## ordered Zr0.5Ti0.5SSe [P3m1]
r2SCAN+D3(BJ) results
unit cell dimension a: 3.613 Å
unit-cell edge length c: 11.86 Å

## half-Heusler YAuSn [F-43m], (110) surface, d_slab = 11.7 Å
DFT (r2SCAN) results
E_surf: 1.36 J/m2

## ordered Zr0.2Ti0.8N [I4/m], (001) surface, d_slab = 8.7 Å
DFT (PBEsol) results
E_vac − EF: 2.76 eV

## TiW2 [P-3m1], (11-20) surface, 8.9 Å film
DFT (PBE) results
remark: doubtful: it includes the strain energy of another functional's geometry
E_surf: 2.68 J/m2

## CaInAlO4 [R3m], (11-20) surface, d_slab = 5.1 Å
DFT (PBEsol) results
E_surf: 0.87 J/m2

## ZrTe2 [P-3m1], neutral O_i defect, 27-atom supercell
PBE+D3(BJ) results
density of states within about 0.4 eV of the Fermi energy: 0.331 states/eV per atom

## NaSbSeTe [R3m]
MACE-MPA-0 (machine-learned potential) results
mean atomic volume: 29.6 Å3/atom

## ZnGeBr6 [R3], sheet, 5 layers
PBEsol+D3 results
computed bandgap energy: 1.09 eV

## chalcopyrite ZnGeP2 [I-42d], (110) surface, 5.8 Å film
DFT (LDA) results
ionization energy: 5.61 eV

## Ge2Si [P3m1], neutral O_i defect, 36-atom supercell
DFT (PBE) results
max. displacement of host atoms: 0.531 Å

## ordered W0.75Mo0.25S2 [Cm]
PBE+D3(BJ) results
enthalpy of formation: -0.96 eV per atom

## CuRu3 [Pm-3m], (111) surface, d_slab = 6.5 Å
vdW-DF-cx results
remark: doubtful: it includes the strain energy of another functional's geometry
E_surf: 2.42 J/m2

## Ga6P3Sb2As [C2], (100) surface, 18.4 Å film
DFT (PBEsol) results
remark: doubtful: it includes the strain energy of another functional's geometry
E_surf: 0.62 J/m2

## alpha-cristobalite SiO2 [P4_12_12], (100) surface, d_slab = 5.0 Å
DFT (r2SCAN) results
remark: doubtful: it includes the strain energy of another functional's geometry
E_surf: 0.80 J/m2
experiment: SiO2 (phase not stated): mean surface energy 0.307 J/m² (silica)

## ordered Ga0.5Al0.5N [P4/mmm], (110) surface, d_slab = 12.4 Å
r2SCAN+SOC results
conduction band minimum below the vacuum level: 2.99 eV

## InAl2P3 [P3m1], neutral In_P defect (next to 3 Al and 1 In), pure-element reservoirs, 24-atom supercell
DFT (PBE) results
remark: doubtful
formation enthalpy: 3.23 eV

## SbPO4 [P2_1/m]
SevenNet-0+D3(BJ) (machine-learned potential) results
enthalpy of formation: -1.97 eV per atom

## TaMoN2 [P-6m2], neutral V_Mo defect, pure-element reservoirs, 36-atom supercell
DFT (PBEsol) results
formation enthalpy: -0.58 eV

## InGaPSb [P3m1], (11-20) surface, 4.3 Å film
DFT (r2SCAN) results
ionization energy: 5.46 eV

## litharge (PbO), 2D sheet, number of layers: 2
LDA (VWN) results
computed bandgap energy: 1.98 eV
experiment: bulk PbO (tetragonal alpha-PbO, P4/nmm): band gap 1.9 eV (optical measurement)

## Ni2AlAs [Pmc2_1], (010) surface, d_slab = 5.6 Å
DFT (PBE) results
computed bandgap energy: 0.00 eV

## TiNbSi4 [F222], neutral V_Ti defect, 36-atom supercell
DFT (PBEsol) results
average displacement of first-nearest-neighbor atoms away from the defect site: -0.044 Å
max. displacement of host atoms: 0.132 Å

## Rb2CaH4, slab cut parallel to the (001) plane, ca. 15 Å thick
rev-vdW-DF2 results
conduction band minimum below the vacuum level: 1.23 eV

## TaVO5 [P2_1/m], (010) surface, d_slab = 3.7 Å
DFT (PBE) results
nearest-neighbor distance averaged over all atoms: 1.765 Å
extent of the slab's atomic coordinates along the surface normal: 2.192 Å
shortest interatomic contact: 1.624 Å

## HfGe2Si3N8 [C2], neutral V_Ge defect, 28-atom supercell
DFT (LDA) results
computed width of the largest electronic gap close to EF: 0.968 eV
computed energy gap between occupied and unoccupied states: 0.968 eV

## ordered Hf0.5Ti0.5O2 [Pc], neutral V_O defect (next to 2 Hf and 2 Ti), 24-atom supercell
hybrid DFT (HSE06) results
computed width of the largest electronic gap close to EF: 2.833 eV
computed energy gap between occupied and unoccupied states: 1.575 eV
experiment: Hf0.5Ti0.5O2 (orthorhombic, Pbcn): optical gap 3.42 eV (film, annealed, indirect allowed transition, XPS Hf:Ti 0.38:0.62, optical absorption)

## ordered AlP0.25As0.5Sb0.25 [Pm], Ge_As defect (site 1 of 2), dopant: Ge, 12.5%
DFT (PBEsol) results
unit cell dimension a: 6.698 Å
cell parameter along the b axis: 3.997 Å
unit-cell edge length c: 7.083 Å
average distance from the dopant site to its 4 nearest neighbors: 2.439 Å
relative variation of the volume per atom: -0.010 %

## Y3Ag2AuMg3 [Amm2]
DFT (r2SCAN) results
density of states within about 0.4 eV of the Fermi energy: 0.812 states/eV per atom

## ordered Ga0.75Al0.25As [P-4m2], Ge_Ga defect (site 1 of 2), +1% biaxial strain in the (001) plane, 1/12 doping
r2SCAN+D3(BJ)-ATM results
substitution energy: 1.58 eV

## FeI2 [P-3m1], neutral I vacancy, 24-atom cell
optB88-vdW results
density of states within about 0.4 eV of the Fermi energy: 0.780 states/eV per atom
spin polarization ratio near the Fermi energy: -30.92 %
total spin magnetic moment of the cell: 0.795 Bohr magnetons
maximum atom-resolved spin moment: 3.381 Bohr magnetons

## ordered Hg0.5Zn0.5Se0.5Te0.5 [R3m]
r2SCAN+D3(BJ) results
computed bandgap energy: 0.15 eV

## ordered TaAs0.5P0.5 [Imm2], neutral V_Ta defect (next to 4 As and 2 P), 36-atom supercell
DFT (LDA) results
density of states within about 0.4 eV of the Fermi energy: 0.383 states/eV per atom